Computed values

| Formula | Symmetry | System | Functional | Result | expt. |
|---|---|---|---|---|---|
| TaNiGe | Pnma | - | DFT-PBE | unit-cell edge length a 6.291 Å; unit cell dimension b 3.781 Å; c lattice constant 7.208 Å | - |
| Mo2SeTe3 | - | 2D slab, +0.5% uniaxial strain along the shortest lattice vector | DFT-PBE | strain energy Es 0.171 meV per atom; 2D uniaxial stress σ (positive in tension) 0.413 N/m | - |
| HT-clinoenstatite magnesium metasilicate | - | +0.5% (010) biaxial strain | PET-OMat-S (machine-learned potential) | average volume per atom 10.6 Å³/atom | unstrained MgSiO3 (Pbca): volume 10.43 Å³/atom (diffraction) |
| SnSi2O6 | #5 | -1.2% (010) biaxial strain | DFT-PBE | average volume per atom 14.6 Å³/atom | - |